Computed values

Crystal & Space group & Case & Functional & Remark & Result & measured \\
\hline
hafnium zirconate & I4₁/a & - & r²SCAN & - & theoretical density 8.25 g cm⁻³; signed distance to the hull of all other phases (positive above) 38 meV/atom; cohesive energy 7.64 eV/atom & - \\
K₂Pt₈P & Amm2 & - & r²SCAN & - & rigidity modulus 55 GPa; Young's modulus 147 GPa & - \\
Li4Be3ZnSb4 & I-42m & - & r²SCAN & - & calculated E_gap 1.04 eV & - \\
ScHf6TaGe16 & C2 & (130) surface & RPBE & - & ΔE_ads of undissociated H₂ at the RPBE level -0.31 eV & - \\
cubic yttrium sesquioxide & - & - & r²SCAN+U & - & calculated smallest valence-to-conduction band separation at the same k-point 4.70 eV & band gap = 5.6 eV (approximate value) \\
germanium monoarsenide & C2/m & - & HSE06 with spin-orbit coupling & - & HSE06 band gap including spin-orbit coupling 1.78 eV; valence-band-edge spin splitting calculated with HSE06 0.000 meV; HSE06 linear spin-splitting constant α_VBM 0.00 eV Å; Rashba-like share of the spin pattern at the top of the valence band (HSE06 hybrid functional) 0.00 %; CB-edge spin splitting Δc from HSE06 0.000 meV; HSE06 linear spin-splitting constant α_CBM 0.00 eV Å & band gap = 0.8 eV (monoclinic layered, single crystal, 77 K, scanning tunnelling spectroscopy) \\
SrPt₄P₆ & C2/c & - & r²SCAN & - & theoretical density 9.15 g cm⁻³; signed distance to the hull of all other phases (positive above) -25 meV/atom; cohesive energy 5.01 eV/atom & - \\
Ti₅N₄ (210) & P1̄ & - & r²SCAN & - & WF 2.95 eV & - \\
TiTa₂Au₂C₂ & R3̄m & - & r²SCAN & with spin-orbit coupling & signed distance to the hull of all other phases (positive above) 37 meV/atom & - \\
LaCoSi & P4/nmm & - & r²SCAN & - & maximum local moment m_max 0.84 μ_B; magnetisation μ0M 0.00 T; Fermi-level spin polarization magnitude 0.00 %; E(lowest non-FM order) − E(FM) -4 meV per magnetic atom & - \\
CaSn (111) & Cmcm & - & r²SCAN & - & specific surface energy 0.56 J/m² & - \\
neodymium sesquioxide & Ia3̄ & - & r²SCAN & - & theoretical density 6.47 g cm⁻³; signed distance to the hull of all other phases (positive above) -459 meV/atom & density = 6.515 g/cm³ (cubic) \\
LiTaW₃Se₂S₆ & P6₃/mmc & - & r²SCAN & - & rigidity modulus 36 GPa; Young's modulus 88 GPa & - \\
Y₁₀Pt₅Bi & P4/nbm & - & r²SCAN & - & K0 71 GPa & - \\
LiMgMn₂Te₄ & I4̄ & - & r²SCAN & - & volume per atom 31.6 Å³/atom & - \\
Ba₂Zr₂Al₇Te & P3̄m1 & - & r²SCAN & - & K0 47 GPa & - \\